DFT results

In experiments on Kr (fcc, Fm-3m) at ambient pressure, a = 5.721 Å. In experiments on Kr (solid, Fm-3m) at ambient pressure, the density is 3.09 g/cm³ (solid, cryogenic). With HSE06+D3, we obtain for Kr (Fm-3m) (at 2 GPa) an a of 5.338 angstrom, a mass per unit volume of 3.660 g cm⁻³, an average nearest-neighbor distance of 3.774 angstrom, a shortest Kr–neighbor distance in the first coordination shell of 3.774 angstrom, a longest center-to-vertex distance in the Kr coordination polyhedron of 3.774 angstrom and a ΔV/V of -30.29 %. With PBEsol, we obtain for V$_3$Mg$_2$O$_8$ (No. 12) (+3% isotropic strain within the (001) plane) a net magnetic moment μ of 0.08 μ_B/atom. Calculations on Al$_3$Ru$_4$Ti (No. 123) with MACE-MPA-0 (machine-learned potential) yield a volume per atom of 13.9 Å3/atom. Calculations on Al$_4$NPAs$_2$ (No. 156) (in the Ga$_4$NPAs$_2$ lattice) with HSE06 yield a calculated E$_g$^dir of 0.444 eV. Calculations on InCu$_6$Ba$_2$ (No. 164) with HSE06 yield a volume per atom of 21.2 Å3/atom. With PBEsol, we obtain for NiSeO$_3$ (No. 62) (-3% isotropic strain within the (001) plane) (remark: not the ground state; doubtful) a CBM effective mass of 1.93 m_0. With PET-MAD-S 1.6 (machine-learned potential), we obtain for Rh$_8$Ge (No. 139) (remark: without LO-TO splitting) a top zone-centre optical mode of 221 cm⁻¹. With PET-OMAD-S (machine-learned potential), we obtain for Pt$_3$AgMgSi (No. 160) an E$_{form}$ of -0.60 eV per atom. Calculations on MgBe3Ge4P8 (C2) (-1.5% biaxial strain in the (001) plane) with PET-OMat-S (machine-learned potential) yield a volume per atom of 18.5 Å3/atom. With N12, we obtain for BSiPN4 (R3) a hole effective mass m$_h$* harmonically averaged over directions of 1.201 m_0. Calculations on ordered YAs$_{0.5}$P$_{0.5}$ (No. 123) with r2SCAN+rVV10 yield a mean density of states in a window of roughly ±0.2 eV centred on E$_F$ of 0.066 states/eV per atom. Calculations on GeSc$_4$Se$_7$ (No. 164) ([11$\bar{2}$0] axis strained uniaxially by +2.25%) with LDA yield a calculated E$_g$^dir of 1.128 eV. With HISS, we obtain for Pd$_6$Sc$_3$Lu$_2$Y (No. 71) ([001] axis strained uniaxially by -1%) a calculated E$_{gap}$ of 0.00 eV. With HSE06, we obtain for Mg$_6$Ba$_5$ (No. 187) a volume per atom of 40.9 Å3/atom. With PBEsol+DMFT, we obtain for AlFe (No. 62) a maximum long-time d-shell magnetic moment in the paramagnetic phase of 1.178 μ_B, a highest instantaneous on-site magnetic moment of the d electrons of 2.018 μ_B and a quasiparticle mass renormalization of 2.648. Calculations on C$_7$H$_9$NO$_2$S (No. 1) with rMGGAC yield a calculated E$_{gap}$ of 4.58 eV. With HSE06, we obtain for WOCl$_2$ (No. 12) (at 3 GPa) a calculated E$_{gap}$ of 0.00 eV. With optB86b-vdW, we obtain for TaYMgBaO$_6$ (No. 216) a hole effective mass m$_h$* harmonically averaged over directions of 1.284 m_0. Calculations on Ta$_2$Sn$_3$Zr$_3$N$_2$ (No. 69) with HSE06 yield a calculated E$_{gap}$ of 0.00 eV. Calculations on tetragonal PtS (+1.5% isotropic strain within the (001) plane) with r2SCAN yield an out-of-plane strain normal to (001) of -1.163 %. With PET-MAD-S 1.6 (machine-learned potential), we obtain for Ga7PAs4Sb2 (R3m) an E$_{form}$ of -0.36 eV per atom. With PBEsol, we obtain for SnFeCa (No. 129) (remark: without LO-TO splitting) a top zone-centre optical mode of 215 cm⁻¹. Experiment gives AlGaO3 (alloy, R-3c) a band gap of 6.45 eV (film, XPS energy-loss onset). Calculations on AlGaO$_3$ (No. 160) with HSE06 yield a calculated E$_g$^dir of 4.795 eV. Calculations on ordered MoS$_{0.5}$Se$_{1.5}$ (No. 156) with rev-vdW-DF2 (remark: without LO-TO splitting) yield a top zone-centre optical mode of 424 cm⁻¹.